Calculations on Ti₂Te₃ (R3̄) with DFT (r2SCAN) yield an a of 6.796 Å, a c-axis lattice parameter of 19.01 Å, a D_calc of 6.271 g/cm3, an average distance from each atom to its closest neighbor of 2.779 Å, a min. Ti–1NN distance of 2.778 Å and a first-shell Ti bond distance (max.) of 3.038 Å.
With DFT (PBEsol), we obtain for InBr (Cmcm) (-1.5% biaxial strain in the (010) plane) an atomic volume of 29.5 Å³/atom. In the lab, unstrained InBr (Cmcm) shows a volume of 32.67 Å³/atom (diffraction).
Calculations on LaHAt2 (R3m) with r2SCAN+D3(BJ) yield a directional harmonic mean hole mass ⟨1/m_h*⟩⁻¹ of 1.390 m_e, a shear modulus (VRH average) of 13.75 GPa, an aggregate Young's modulus Y (VRH) of 34.36 GPa, a C11 of 66.59 GPa and a C12 of 16.46 GPa.
With DFT (r2SCAN), we obtain for Zr2TiNi2Si3 (Cmc21) a DOS within ~0.4 eV of E_F of 0.546 states/eV per atom.
Calculations on ZnSnO3 (Amm2) with SOGGA yield a calculated min. direct gap of 0.304 eV. In experiments on ZnSnO3 (R-3), the optical gap is 3.7 eV (at an unstated temperature, by optical absorption).
With vdW-DF3-opt2, we obtain for K₃NbO₈ (I4̄2m) an atomic volume of 14.7 Å³/atom.
With PET-MAD-S 1.6 (machine-learned potential), we obtain for MgAg2GeSe4 (I-42m) an atomic volume of 25.8 Å³/atom.
Calculations on InFeGaF₆ (C2) with HISS yield a frequency of the lowest Γ-point optical mode (negative values denote imaginary frequencies) of 28.95 cm⁻¹.
Calculations on Zn₃PdGa₂Al₃ (P6̄2m) with DFT (PBEsol) (remark: doubtful) yield a DOS within ~0.2 eV of E_F of 0.335 states/eV per atom.
Calculations on Mn₂NiZnC (P4/mmm) with DFT (PBEsol) yield a C13 of 105.3 GPa, a C33 of 384.6 GPa, a C44 of 76.85 GPa, a maximum local spin moment of 2.045 Bohr magnetons, a spin-orbit-induced magnetic anisotropy energy (positive for an easy axis) of 0.244 meV/atom and a K_u of 3.634 MJ/m³.
With PET-OMat-S (machine-learned potential), we obtain for Cr₂Rh₅Pt (I4/mmm) an atomic volume of 13.8 Å³/atom.
With optB88-vdW, we obtain for TiWPt2Al4 (Pmm2) (-2% biaxial strain in the (001) plane) a DOS within ~0.2 eV of E_F of 0.508 states/eV per atom.
With DFT (PBEsol), we obtain for Cd3AsCl3 (Pm) a directional harmonic mean hole mass ⟨1/m_h*⟩⁻¹ of 0.234 m_e, a shear modulus (VRH average) of 6.43 GPa, an aggregate Young's modulus Y (VRH) of 17.05 GPa, a Poisson's ratio (Voigt–Reuss–Hill average) of 0.326 and a longitudinal wave speed c_L in a polycrystal of 2.527 km s⁻¹.
Calculations on K₃OsS₄ (I4/mmm) (in the Rb₃OsS₄ lattice) with DFT-LDA yield a DOS within ~0.2 eV of E_F of 0.935 states/eV per atom and a maximum local spin moment of 0.000 Bohr magnetons.
With HSE06+D3(BJ), we obtain for Zr2I4BrCl (Pm) (at 1.5 GPa) a calculated min. direct gap of 0.954 eV.
Calculations on YFeB (P4/nmm) (at 4 GPa) with PET-OMat-S (machine-learned potential) yield an atomic volume of 15.2 Å³/atom.